Calculated properties

| compound | space group | system | observed | method | result |
|---|---|---|---|---|---|
| Ba<sub>2</sub>La<sub>2</sub>Al<sub>8</sub>H | Pmm2 | treated as non-magnetic | - | r2SCAN | density ρ 3.75 g/cc; cohesive energy (E<sub>coh</sub>) 3.71 eV per atom; N(E<sub>F</sub>) 0.332 per eV per atom |
| Ca19CrS20 | P21 | - | - | r2SCAN | V/N 22.8 Å³/atom |
| Ga in Si(001) under −1% strain exposed to As at Δμ_As = −0.1 eV | - | - | - | VASP (PBE) | specific surface energy 0.399 J m-2; chemical potential at which the surface clears -0.885 eV; mean surface stress 1.69 N/m; margin to a phase boundary 0.78 eV; E<sub>segr</sub> -0.528 eV |
| InGe<sub>2</sub>SbO<sub>8</sub> | C2/c | - | - | an optimally tuned hybrid with spin-orbit coupling | calculated E<sub>gap</sub> 4.15 eV |
| Tl(BF<sub>4</sub>)F<sub>2</sub> | P2<sub>1</sub>/c | (001)-oriented surface | - | r²SCAN+rVV10 | semi-local DFT ionization potential (IP) 11.21 eV; electron affinity E<sub>ea</sub> calculated with a semilocal XC functional 8.48 eV |
| Sm<sub>2</sub>NiSb<sub>4</sub> | P-4m2 | - | - | r2SCAN | V/N 25.8 Å³/atom |
| CsPt<sub>2</sub>Ga | R-3m | - | - | PBE | density ρ 8.52 g/cc; signed distance to the hull of all other phases (positive above) 27 meV per atom; cohesive energy (E<sub>coh</sub>) 3.97 eV per atom; N(E<sub>F</sub>) 0.43 per eV per atom |
| CaY2Pd3 | P-1 | - | - | r2SCAN | net magnetization 0.00 μ_B/atom |
| AlAsO4 | I41md | - | - | r²SCAN+rVV10 | net magnetization 0.00 μ_B/atom |
| ScAg2Al | Fm-3m | (111) surface | - | PBE | surface energy γ 1.24 J m-2 |
| Be2C | Fm-3m | (111) surface | - | r²SCAN+rVV10 | ionization energy 3.54 eV |
| TiRhAs | Pnma | (101) surface | - | r2SCAN | surface energy γ 1.77 J m-2 |
| neutral VV center in 3C-SiC with Ge at the side site under (+0.8, −0.6, 0)% strain | - | - | - | Our DFT code (PBE, 216 sites) | zero-field splitting D 963.3 MHz; isotropic hyperfine coupling of ¹³C at C1 66.9 MHz; anisotropic HFCC b of ¹³C at C1 21.6 MHz |
| HgSO<sub>4</sub> | Pmn2<sub>1</sub> | - | formation enthalpy = -707.4 kJ/mol (powder, standard thermochemical table) | r2SCAN | ΔE<sub>f</sub> -1.14 eV per atom |
| LuTaO<sub>4</sub> | I4<sub>1</sub>/a | (001)-oriented surface, against: SiC | - | band alignment (HSE06, as a correction to r²SCAN) | conduction-band discontinuity ΔE<sub>C</sub> relative to cubic SiC at the HSE06 level 1.65 eV; valence-band discontinuity ΔE<sub>v</sub> seen by holes from cubic SiC (HSE06 hybrid functional) 2.17 eV; min(CBO, VBO) relative to cubic SiC (HSE06) 1.65 eV |
| AlN: AlN with 2 C and 1 H added, structure 2b13ea | - | - | - | Our DFT code (PBEsol) | energy relative to the starting structure -4.13 eV |